Pd4InGaAl4 [C2/m], -1% uniaxial strain along [001]
functional: HSE06 hybrid DFT
cell volume per atom: 17 Å³/atom

TiZr3SSe7 [P3m1]
functional: rVV10
cell volume per atom: 25 Å³/atom

In2Ga2AlP5 [Imm2]
functional: GGA-PBEsol
cell volume per atom: 22 Å³/atom

AsB₂P [I4̄2d, No. 122]
functional: SCAN
cell volume per atom: 13 Å³/atom

La-Pt-Cu compound LaPtCu₂ [R3m, No. 160]
functional: WC
cell volume per atom: 19 Å³/atom

barium aluminum oxide BaAl₂O₄ [I4₁/a, No. 88]
functional: r2SCAN meta-GGA
cell volume per atom: 13 Å³/atom
experiment: BaAl2O4 (P6322): volume = 14.88 Å³/atom (diffraction)

AlAsB₃Sb₃ [P3m1, No. 156]
functional: r²SCAN+SOC
cell volume per atom: 19 Å³/atom

lanthanum yttrium aluminum carbide LaY₂AlC [P4/mmm, No. 123]
functional: GGA-PBEsol
cell volume per atom: 24 Å³/atom

I₂O₂Pb₂Sr [C2/m, No. 12], biaxially strained by +3% in the (001) plane
functional: optB88-vdW
cell volume per atom: 31 Å³/atom

cesium lithium zinc oxide CsLiZnO₂ [I4̄m2, No. 119]
functional: WC
cell volume per atom: 15 Å³/atom

Cs-Cu-Ag compound Cs₄Cu₃Ag [Pmm2, No. 25], biaxially strained by +1% in the (001) plane
functional: r2SCAN meta-GGA
cell volume per atom: 40 Å³/atom

indium aluminum gallium phosphide In₂AlGa₃P₆ [P1, No. 1]
functional: r2SCAN meta-GGA
cell volume per atom: 22 Å³/atom

Nb2CrFe [Fm-3m]
functional: GGA-PBEsol
cell volume per atom: 14 Å³/atom

strontium silicide SrSi [Pnma, No. 62]
functional: PET-OMat-S (machine-learned potential)
cell volume per atom: 28 Å³/atom
experiment: SrSi (Cmcm): volume = 27.64 Å³/atom (diffraction)

lead tantalum oxide Pb₃Ta₂O₈ [R3̄m, No. 166]
functional: r2SCAN meta-GGA
cell volume per atom: 16 Å³/atom

Pt-Ag compound PtAg₅ [P6̄2m, No. 189]
functional: r2SCAN meta-GGA
cell volume per atom: 17 Å³/atom